| compound | space group | case | method | remark | ω_max(Γ) [cm-1] | lab value |
|---|---|---|---|---|---|---|
| zinc tin nitride (ZnSnN2) | P3m1 | with the lattice vectors of ZnGeN2 | PET-OMat-S (machine-learned potential) | without LO-TO splitting | 704 | - |
| TiO2 | P42/nmc | on the lattice of HfO2 | PBEsol | without LO-TO splitting | 577 | unstrained TiO2 (rutile, P42/mnm): highest zone-centre phonon 826 cm⁻¹ (single crystal, B2g mode) |
| zirconium monocarbide (ZrC) | Fm-3m | with the lattice vectors of TaC | PET-OMAD-S (machine-learned potential) | without LO-TO splitting | 564 | - |
| Sr2TiNbO6 | P4/mmm | - | LDA | without LO-TO splitting | 779 | - |
| Ir2Pd | I4/mmm | -1.6% biaxial strain in the (001) plane | PET-OMat-S (machine-learned potential) | without LO-TO splitting | 193 | - |
| tetragonal zirconium oxide | - | - | LDA | doubtful; without LO-TO splitting | 662 | highest zone-centre phonon 648 cm⁻¹ (tetragonal, powder, Raman spectroscopy) |
| ordered YSc0.5In0.5N2 | P2/m | (010) biaxial strain, ε = -1.5% | PBEsol | without LO-TO splitting | 587 | - |
| tin antimonide (SnSb) | P6/mmm | at 1.5 GPa | LDA | without LO-TO splitting | 141 | - |
| Pb2SnTiO6 | P4mm | - | MACE-MPA-0 (machine-learned potential) | without LO-TO splitting | 740 | - |
| GaAl5Sb6 | P3m1 | - | PBE | without LO-TO splitting | 319 | - |
| ordered Sn0.375Ge0.375Si0.25 | P3m1 | - | PET-OMat-S (machine-learned potential) | without LO-TO splitting | 358 | - |
| ScGe2GaTe5 | P3m1 | - | rVV10 | without LO-TO splitting | 216 | - |
| Ge3Pb5O8 | Imm2 | - | SevenNet-0 (machine-learned potential) | doubtful: it relaxed to a cell whose proportions differ from the given one's by over 8%; without LO-TO splitting | 529 | - |
| MoPt | P-6m2 | (0001) biaxial strain, ε = -3% | PBEsol | doubtful: differences from other cells or methods may come from unequal k-meshes, smearings or other settings; without LO-TO splitting | 212 | - |
| ZrCrN2 | P4/mmm | - | MACE-MPA-0 (machine-learned potential) | without LO-TO splitting | 485 | - |
| ordered In0.5Al0.5Bi | P3m1 | - | PBE | without LO-TO splitting | 261 | - |
| ordered TlCl0.5I0.5 | R-3m | - | MACE-MPA-0 (machine-learned potential) | without LO-TO splitting | 108 | - |
| ordered LuGa0.5Al0.5O3 | R3 | - | MACE-MPA-0 (machine-learned potential) | without LO-TO splitting | 657 | - |
| zinc-blende CdTe | F-43m | -1.2% biaxial strain in the (001) plane | PBE | without LO-TO splitting | 135 | unstrained CdTe (F-43m): highest zone-centre phonon 141 cm⁻¹ (Raman scattering) |
| ZrPtSe4 | P2/m | - | rev-vdW-DF2 | without LO-TO splitting | 237 | - |
| RePd9 | P-6m2 | - | PET-OMat-S (machine-learned potential) | without LO-TO splitting | 216 | - |
| ZrWGe2 | P-6m2 | - | PET-OMat-S (machine-learned potential) | without LO-TO splitting | 257 | - |
| TiNbCo4Al2 | R-3m | - | PET-OMat-S (machine-learned potential) | without LO-TO splitting | 323 | - |
| ordered Cs0.5K0.5 | Pm-3m | (001) biaxial strain, ε = -3% | r²SCAN | without LO-TO splitting | 58 | - |
| high quartz (silicon dioxide) | - | - | Vashishta (force field) | without LO-TO splitting | 592 | SiO2 (P42/mnm): highest zone-centre phonon 966.2 cm⁻¹ (Raman) |
| Rb4PtPdC4 | P-3m1 | (0001) biaxial strain, ε = +1.5% | PBEsol | without LO-TO splitting | 1822 | - |
| B2 AuZn | Pm-3m | - | optB86b-vdW | without LO-TO splitting | 137 | - |
| ordered W0.5Mo0.5Te2 | P-6m2 | (0001) biaxial strain, ε = +1% | optB88-vdW | without LO-TO splitting | 269 | - |
| 1T-HfSe2 | P-3m1 | -1.5% biaxial strain in the (0001) plane | SevenNet-0+D3(BJ) (machine-learned potential) | without LO-TO splitting | 213 | - |
| GaB3P4 | P-43m | - | PBE | without LO-TO splitting | 698 | - |
| AuCuHgI4 | P222 | - | MACE-MPA-0 (machine-learned potential) | without LO-TO splitting | 119 | - |
| SrHgTe2 | R-3m | - | PET-MAD-S 1.6 (machine-learned potential) | without LO-TO splitting | 126 | - |